Calculated properties

Compound, Symmetry, System, measured, Method, Calculated Eg [eV]
tetragonal MgCaO2, P4/nmm, -, -, GW (G0W0 from r2SCAN), 5.0
monoclinic Pb5ZnSe6, C2/m, in the unit cell of CdPb5Se6, -, SOGGA11-X, 2.8
hexagonal Ca2SrI6, P-6, -, -, DFT-HSE06, 3.8
orthorhombic PtCoRuV, Pmmm, -, -, HISS, 0.0
tetragonal Si5C3Ge2, I-4m2, -0.8% biaxial strain parallel to (001), -, DFT-PBEsol, 0.0
cubic CoNbSi, F-43m, -, -, DFT-HSE06, 1.6
Ga3P2Sb, Cm, on the lattice of Ga3As2Sb, "Ga3P2Sb (alloy, F-43m): band gap = 1.7 eV (film, spectroscopic ellipsometry)", DFT-HSE06, 0.3
monoclinic SnPb2MgTe4, P2/m, -, -, PBEsol0, 1.0